Computed values

Within PBE, Ti2NbN3 (Immm) (+1% isotropic strain within the (100) plane) is found to have a unit-cell edge length a of 3.017 Å, a unit-cell parameter b of 4.355 Å, a c of 9.261 Å, a ρ of 6.294 g cm⁻³, a ⟨d_NN⟩ of 2.135 Å and a minimum first-shell coordination distance d_min of N of 2.121 Å.

Ni3O4 spinel was studied in r2SCAN, where its E_form equals -0.97 eV per atom.

Within PET-OMat-S (machine-learned potential), SnSi (I212121) is found to have an energy relative to the ordered Pmma structure of -27.35 meV atom⁻¹.

Fe8Ni8Ga6Si7 (Fm-3m) was studied in PBE, where its maximum site-projected spin moment equals 1.490 μB.

Within PBEsol, Ag6InSn (P4/mmm) (uniaxial strain ε = -2% along [001]) is found to have an electronic DOS in a window of about ±0.2 eV centered on the Fermi energy of 0.300 states/eV per atom, an E_strain of 0.886 meV atom⁻¹ and a uniaxial stress (tension positive) of -0.614 GPa.

Within PBE, ZnHgSeTe (P3m1) is found to have a mean atomic volume of 30.0 Å3/atom.

Within PBEsol, IrMn (C2/m) (+0.75% biaxial strain in the (001) plane) is found to have a d_max from Ir to its first coordination shell of 2.703 Å and an out-of-plane strain normal to (001) of -0.316 %.

Within PBE, Mg3Zn2O5 (R-3m) (+3% uniaxial strain along [0001]) is found to have an effective mass of electrons of 0.29 m₀.

Within HSEsol, Cu2O (Pn-3m) is found to have a theoretical direct band gap of 2.022 eV. Experimentally, it has a band gap of 2.2 eV (cuprite).

Within PBE+D3(BJ), WMoS3Se (Cm) (remark: doubtful) is found to have an effective mass of electrons of 0.57 m₀.

CdZn2O3 (I-4m2) (+1.5% biaxial strain in the (001) plane, other dimensions held) was studied in PBEsol (remark: doubtful: the gap is so narrow that the bands may be crossed or inverted), where its theoretical direct band gap equals 0.071 eV.

Sc2InAlN4 (R-3m) was studied in PBEsol, where its mean atomic volume equals 10.8 Å3/atom.

Within PBE, NaGaSi2O6 (C2/c) (+1.5% uniaxial strain along [010]) is found to have a mean atomic volume of 11.0 Å3/atom. Measurements on unstrained NaGaSi2O6 (C2/c) find a volume of 10.41 Å³/atom (190 K, diffraction).

WMoS4 (R3m) (+2% isotropic strain within the (0001) plane) was studied in PET-OMat-S+D3(BJ) (machine-learned potential), where its mean atomic volume equals 18.1 Å3/atom.

Within PET-OMAD-S (machine-learned potential), Ti2ZnN2 (P4mm) is found to have an E_form of -0.93 eV per atom.

Within PBEsol, HfZrVN3 (P3m1) (remark: doubtful) is found to have an electronic DOS in a window of about ±0.4 eV centered on the Fermi energy of 0.554 states/eV per atom.

ZrCd2 (I4/mmm) (+3% biaxial strain in the (001) plane, other dimensions held) was studied in PBE, where its theoretical bandgap equals 0.00 eV.

Within PBE+D3(BJ), AsVS2Se2 (P3m1) is found to have a mean atomic volume of 19.3 Å3/atom.

zinc-blende BAs was studied in r2SCAN, where its ν (Hill average) equals 0.136, its theoretical Vickers hardness (H_v, empirical model) equals 20.75 GPa, its polycrystalline longitudinal elastic wave velocity v_l equals 7.927 km/s, its polycrystalline shear wave velocity equals 5.144 km/s and its θ_D^el equals 702.0 K. Experiment gives it a Poisson's ratio of 0.22 (cubic), a microindentation hardness of 19 GPa (sphalerite, approximate value) and a Debye temperature of 800 K (zincblende).

B2 CoAl (Pm-3m) (-1% biaxial strain in the (001) plane) was studied in EAM (force field) (remark: without LO-TO splitting), where its highest phonon wavenumber at q = 0 (without LO–TO splitting) equals 290 1/cm.

Within PBEsol, Si2CGe (P3m1) (uniaxial strain ε = +2.25% along [1-100]) is found to have an electronic DOS in a window of about ±0.4 eV centered on the Fermi energy of 0.220 states/eV per atom, an E_strain of 2.571 meV atom⁻¹ and a uniaxial stress (tension positive) of 2.358 GPa.

Within HSE06, TiSnS4 (P-3m1) (-1.6% isotropic strain within the (0001) plane) is found to have a theoretical bandgap of 0.94 eV.

Within r²SCAN+D3(BJ), AlBAs2 (Pmm2) is found to have a ρ of 3.525 g cm⁻³, a ⟨d_NN⟩ of 2.062 Å, a unit-cell edge length a of 3.634 Å, a unit-cell parameter b of 7.424 Å, a c of 13.11 Å and an average distance from the As site to its first coordination shell of 2.058 Å.

GeSiO4 (Cmmm) (uniaxial strain ε = +1% along [100]) was studied in GW (G₀W₀@PBE), where its theoretical bandgap equals 4.98 eV.